Simulation summary

1. Zr3Al3C5 (P6_3/mmc, #194): GGA-PBEsol volume 12.0 Å³/atom
2. CsGa7 (R-3m, #166), uniaxial strain ∥ [0001]: +2%: PET-OMat-S (machine-learned potential) volume 24.3 Å³/atom [lab value: unstrained CsGa7 (R-3m): volume 22.97 Å³/atom (diffraction)]
3. moschelite (mercurous iodide): r2SCAN+D3(BJ) volume 35.8 Å³/atom [lab value: volume 34.92 Å³/atom (150 K, diffraction)]
4. TaMo (Pm-3m, #221), ε_biax = +1.5% in the (111) plane: vdW-DF-cx volume 16.7 Å³/atom
5. Cd2SSe (P3m1): PET-OMAD-S (machine-learned potential) volume 26.4 Å³/atom
6. Au6CSi2 (P-62m), at 4 GPa: GGA-PBEsol volume 15.6 Å³/atom
7. InGa4Sb5 (R3m): GGA-PBEsol volume 29.8 Å³/atom
8. ordered Ta0.25Nb0.75N (Imm2, #44): r²SCAN volume 10.9 Å³/atom